Simulation summary

Compound  Space group  System  experiment  Functional  Atomic volume [Å³ per atom]
SnSi2O6  C222, no. 21  -  -  PET-MAD-S 1.6 (machine-learned potential)  16
tantalum niobium nitride (Ta2Nb3N5)  C2/m, no. 12  at 16 GPa  -  PBEsol  10
ZrGe3Si2N8  Pm, no. 6  -  -  PBE  13
SnSi3Ge4  P-43m  +2% biaxial strain in the (001) plane  -  r2SCAN  24
molybdenum arsenide (MoAs)  P63/mmc, no. 194  -  -  PBEsol  16
Mg2Cd2Se3Te  P3m1, no. 156  +3.6% biaxial strain in the (0001) plane  -  SevenNet-0+D3(BJ) (machine-learned potential)  30
lutetium scandium aluminum oxide (Lu2ScAlO6)  P4/mmm, no. 123  -  -  PET-OMAD-S (machine-learned potential)  11
hafnium titanium telluride (Hf2TiTe6)  P-3m1, no. 164  -  -  rev-vdW-DF2  29
Ga3Al2N5  R3m  +1.5% biaxial strain in the (0001) plane  -  r2SCAN  11
rocksalt LiBr  -  -  volume = 20.81 Å³/atom (diffraction)  PBEsol  20
Co3PdPt3  R3  -  -  EAM (force field)  13
GaSc2BN4  P3m1, no. 156  -  -  PET-OMAD-S (machine-learned potential)  12
strontium hafnium zirconium oxide (Sr2HfZrO6)  P4/mmm, no. 123  at 10 GPa  -  SevenNet-l3i5 (machine-learned potential)  14
Cu  Cmcm, no. 63  -  Cu (Fm-3m): volume = 11.60 Å³/atom (diffraction)  MACE-MPA-0 (machine-learned potential)  13
ZnSiO3  R32, no. 155  -1% biaxial strain in the (0001) plane  unstrained ZnSiO3 (C2/c): volume = 11.05 Å³/atom (diffraction)  PBE  9
Ni6In2BiSb  Pmm2  +0.5% biaxial strain in the (100) plane  -  r2SCAN  16